Li2NbBiO6(11-20) slab in R-3, 7.8 Å slab; DFT-PBE; IP 6.88 eV
TiVSi4(110) slab in F222, 8.1 Å slab; DFT-PBEsol; electron work function 4.18 eV
rutile tin dioxide(100) slab, 11.9 Å slab; DFT-PBEsol; IP 8.07 eV; vs measured: SnO2 (rutile, P42/mnm): ionisation energy = 8.5 eV
Co4Pd3 in C2/m, Cu substituting for Pd (site 2 of 2), 6.67% Cu; DFT-PBEsol (remark: doubtful: the average over energy may be far from the value at the Fermi level itself, and can even change the other way); density of states within about 0.4 eV of the Fermi energy 0.996 states/eV per atom; spin polarisation near the Fermi level -62.01 %
cubic SrF2 in Fm-3m, (111) surface, 9.9 Å film; PET-MAD-S 1.6 (machine-learned potential); surface formation energy 0.45 J m⁻²; vs measured: surface energy = 0.42 J/m² (single crystal, (111) face, cleavage)
rock-salt zirconium nitride; DFT-r2SCAN; mean atomic volume 12.1 Å³ per atom; vs measured: volume = 11.99 Å³/atom (diffraction)
IrMoO5(010) slab in Amm2, 9.9 Å slab; DFT-PBE; surface formation energy 0.63 J m⁻²
rock-salt TiC in Fm-3m, (110) surface, 12.3 Å film; DFT-PBE; nearest-neighbor distance averaged over all atoms 2.114 Å; separation of the film's two opposite outermost atomic planes 10.70 Å; shortest interatomic contact 2.031 Å
Ga4Te2SeS in P3m1, substitutional silicon on the gallium site (Si_Ga) (site 4 of 4), 1 out of 16; SevenNet-l3i5+D3(BJ) (machine-learned potential); ΔE_sub 0.53 eV
Li2GaPTe(110) slab in P4/mmm, 7.7 Å slab; DFT-r2SCAN (remark: doubtful: it includes the strain energy of another functional's geometry); surface formation energy 0.36 J m⁻²
SnPtS2Se2 in Pm, neutral platinum-on-sulfur antisite (Pt_S) (next to 1 Pt and 2 Sn), 24-atom supercell; HSE06@PBE (remark: doubtful: the cell, or its vacuum, may be too small for this result); calculated largest spacing between adjacent energy levels near the Fermi level 1.333 eV; calculated energy separation between the highest filled and lowest empty states 1.333 eV
PbSbO2Br in I4mm, (100) surface, 7.9 Å film; HSE06@PBE; calculated band gap Eg 2.88 eV; vs measured: bulk PbSbO2Br (alloy, I4/mmm): band gap = 2.67 eV (UV/Vis diffuse reflectance)
GeSiO4(100) slab in Pmn21, 7.0 Å slab; DFT-PBEsol; electron affinity (EA) 5.82 eV
L10 NiFe(110) slab in P4/mmm, 10.5 Å slab; rVV10 (remark: doubtful: it includes the strain energy of another functional's geometry); surface formation energy 2.59 J m⁻²
CoNiTe4 in P-3m1; DFT (LDA); density of states within about 0.2 eV of the Fermi energy 0.492 states/eV per atom
MgZnO2 in R3m, (11-20) surface, 8.1 Å film; DFT-PBE; electron affinity (EA) 3.53 eV